Formula; Symmetry; System; measured; Method; Remark; Result
La₂CoCuC; P4/mmm, tetragonal; -; -; PBEsol; -; "elastic constant C33 295.9 GPa; elastic constant C44 20.40 GPa; Drude plasma energy (mean over directions) 3.913 eV; Drude plasma energy (in the basal plane) 3.550 eV; Drude plasma energy (along c) 4.552 eV; resistivity times mean free path, ρλ (mean over directions) 16.11 10⁻¹⁶ Ω m²"
CdCN2; R-3m; -0.5% biaxial strain in the (0001) plane; -; r²SCAN; -; "energy relative to the unstrained cell 0.275 meV/atom; mean in-plane stress, positive in tension -0.678 GPa"
KZrPO₅; C2/c, monoclinic; -; -; r²SCAN; without LO-TO splitting; highest zone-center phonon 1062 cm⁻¹
magnesium orthosilicate (Mg₂SiO₄); Cmc2₁, orthorhombic; +1.2% equibiaxial strain in (001); unstrained Mg2SiO4 (spinel, Fd-3m): highest zone-centre phonon 837 cm⁻¹ (powder, micro-Raman); r²SCAN; without LO-TO splitting; highest zone-center phonon 899 cm⁻¹
Mg₄IrCu; I422, tetragonal; under an applied pressure of 2.5 GPa; -; HISS; -; computed band gap 0.00 eV
NbTa₂Mo₅; I4/mmm, tetragonal; -; -; HISS; -; density of states within about 0.2 eV of the Fermi level 0.417 states/eV per atom
tetragonal hafnium dioxide; -; uniaxial strain ∥ [001]: +4.5%; unstrained HfO2 (phase not stated): refractive index 1.95 (infrared); HSE06+BSE; -; "binding energy of the lowest direct exciton 0.419 eV; refractive index at 589 nm with excitons 2.233"
Ti2RhPtIn2; P-6m2; -; -; SevenNet-l3i5 (machine-learned potential); -; bulk modulus 140 GPa
SrCa₅Te₆; C2/m, monoclinic; -; -; PET-OMat-S (machine-learned potential); -; "shear modulus (Hill average) 22.52 GPa; Young's modulus (Hill average) 55.64 GPa; Poisson's ratio (Hill average) 0.235; longitudinal speed of sound in a polycrystal 3.874 km/s; transverse speed of sound in a polycrystal 2.279 km/s; elastic Debye temperature 233.0 K"
Pt₄SiGe₃; Pm, monoclinic; -; -; PET-OMAD-S (machine-learned potential); -; formation energy -0.56 eV per atom
NaTlSe₂; P-6m2, hexagonal; -; -; PET-OMAD-S (machine-learned potential); -; bulk modulus 22 GPa
AlBN2; P-4m2; at 5 GPa; -; LDA; -; volume 7.7 Å³ per atom